Simulation summary

## ordered Sn0.25Si0.75 (space group P3m1), +1.6% uniaxial strain along [11-20]
MS2 results
remark: doubtful: it includes the strain energy of another functional's geometry
E(ε) − E(0): 0.841 meV per atom

## Ga3ScAl2N6 (space group P31m), +0.5% biaxial strain in the (0001) plane
PBEsol results
V/N: 12 A^3/atom

## B19 MoIr, -2% uniaxial strain along [010]
SevenNet-0 (machine-learned potential) results
V/N: 15 A^3/atom
measured: unstrained MoIr (Pmma): volume 14.64 Å³/atom (diffraction)

## MgSnN2 (space group R3m)
PBE results
remark: without LO-TO splitting
top zone-centre optical mode: 643 cm⁻¹

## ordered Ta0.25Nb0.75Sb (space group Pmm2), at 1.5 GPa
PBE results
V/N: 21 A^3/atom

## Pd3Bi2Te2 (space group R-3m)
PBEsol results
elastic modulus C33: 151.8 GPa
elastic modulus C44: 29.70 GPa
Voigt-Reuss-Hill Poisson ratio ν_VRH: 0.341
longitudinal acoustic velocity (polycrystalline average): 3.494 km/s
transverse elastic wave velocity in the polycrystal: 1.716 km/s
Debye temperature from elastic wave velocities: 203.4 K

## Na2PbGeO4 (space group P-3m1), at 4 GPa
PBE results
D(E) averaged from about 0.2 eV below to about 0.2 eV above E_F: 0.572 states/eV per atom

## ordered GaTe0.75Se0.25 (space group P3m1)
PET-OMat-S+D3(BJ) (machine-learned potential) results
remark: without LO-TO splitting
top zone-centre optical mode: 281 cm⁻¹

## Mn2IrCu (space group Pmmm), +2.4% uniaxial strain along [100]
PBE results
largest Mn–ligand distance in the first coordination shell: 2.790 Å
mean ε_trans: -0.523 %

## CoNiGe2 (space group Pmc21), +1% uniaxial strain along [010], other dimensions held
LDA results
D(E) averaged from about 0.2 eV below to about 0.2 eV above E_F: 0.340 states/eV per atom
E(ε) − E(0): 0.933 meV per atom
stress along the uniaxial loading direction (positive for tension): 2.317 GPa

## 3R-tungsten disulfide (space group R3m), at 0.5 GPa
GW (G0W0@PBEsol) results
theoretical E_g: 1.2 eV
measured: WS2 (3R, R3m) at ambient pressure: optical gap 2.07 eV

## scandium aluminate (space group R32), +1.5% biaxial strain in the (11-20) plane, other dimensions held
PBEsol results
theoretical E_g: 4.3 eV

## ordered Ge0.5Si0.5C (space group P3m1)
GLLB-SC results
effective mass of electrons: 0.33 m_0

## AuInSn (space group Cm), +2% biaxial strain in the (001) plane
LDA results
D(E) averaged from about 0.2 eV below to about 0.2 eV above E_F: 0.332 states/eV per atom
E(ε) − E(0): 4.974 meV per atom
average of the two in-plane principal stresses (tension taken as positive): 1.940 GPa

## cesium bismuthide (space group Fm-3m)
LDA results
V/N: 45 A^3/atom

## Zn3S2Se (space group I-4m2)
PBEsol results
remark: without LO-TO splitting
top zone-centre optical mode: 321 cm⁻¹

## ZnGeSn2N4 (space group I-4), -0.8% biaxial strain in the (001) plane
PBEsol results
V/N: 14 A^3/atom

## PdSn4 (space group Ccce)
SevenNet-0 (machine-learned potential) results
V/N: 25 A^3/atom
measured: volume 23.55 Å³/atom (diffraction)

## RuNi2Cu2 (space group I4/mmm)
PET-OMat-S (machine-learned potential) results
ΔE_f: 0.2 eV/atom

## Ti2AlN4 (space group Fd-3m), at 9 GPa
PBEsol results
remark: doubtful
D(E) averaged from about 0.4 eV below to about 0.4 eV above E_F: 0.406 states/eV per atom

## Sc2InGaN4 (space group P21/m), -0.8% biaxial strain in the (001) plane
PET-OMat-S (machine-learned potential) results
E(ε) − E(0): 1.924 meV per atom
average of the two in-plane principal stresses (tension taken as positive): -3.391 GPa

## Li6SnWS8 (space group P-42m)
r2SCAN results
ΔE_f: -1.0 eV/atom

## MgZn2O3 (space group R3), +1.6% biaxial strain in the (0001) plane
MACE-MPA-0 (machine-learned potential) results
E(ε) − E(0): 3.914 meV per atom
average of the two in-plane principal stresses (tension taken as positive): 3.080 GPa

## MgNiPBr (space group Pmm2)
PBE results
remark: doubtful: it includes the strain energy of another functional's geometry
ΔE_f: -0.3 eV/atom